Calculations on LiMgPdSn (F-43m) with PBE yield a DOS near EF (about ±0.2 eV) of 0.277 states/eV per atom and an average band velocity magnitude at EF of 9.610 10⁵ m/s.

Calculations on orthorhombic HfTiC (#65) with PBEsol (remark: without LO-TO splitting) yield a maximum zone-center phonon frequency (no LO-TO splitting) of 664 cm⁻¹.

Calculations on wurtzite AlN (P63mc) (-1% biaxial strain in the (0001) plane) with PBEsol yield an electron effective mass of 0.30 m_0.

Calculations on tetragonal Al₂BP₃ (#119) (uniaxial strain ε = +1% along [100]) with HSE06 yield a calculated electronic band gap of 1.53 eV.

With PBEsol, we obtain for hexagonal AuAg₂Sn (#187) a direction-averaged ρλ of 9.355 10⁻¹⁶ Ω m², a basal-plane resistivity scaling figure of merit (ρ0λ) of 8.385 10⁻¹⁶ Ω m², a ρλ along the c-axis of 12.18 10⁻¹⁶ Ω m², a polycrystalline Poisson's ratio ν (Hill average) of 0.432, an aggregate compressional wave velocity VP of 3.173 km s⁻¹ and a speed of sound (shear waves, polycrystal) of 1.095 km s⁻¹.

Calculations on cubic CdO (#225) with PBEsol yield a polycrystalline shear modulus in the Voigt-Reuss-Hill approximation of 49.11 GPa, a Hill-averaged Young's modulus of 132.5 GPa, an elastic modulus C11 of 218.3 GPa, an elastic modulus C12 of 110.5 GPa, an elastic modulus C44 of 46.15 GPa and a polycrystalline Poisson's ratio ν (Hill average) of 0.349.

As measured, unstrained GaAs (F-43m) has a volume of 22.59 Å³/atom (diffraction). With GFN1-xTB (tight binding), we obtain for zinc blende GaAs (-3% biaxial strain parallel to (111)) a volume of 23.1 Å³ per atom.

Calculations on half-Heusler TiNiGe (#216) (pressure: 3 GPa) with r²SCAN yield an electron effective mass of 0.92 m_0.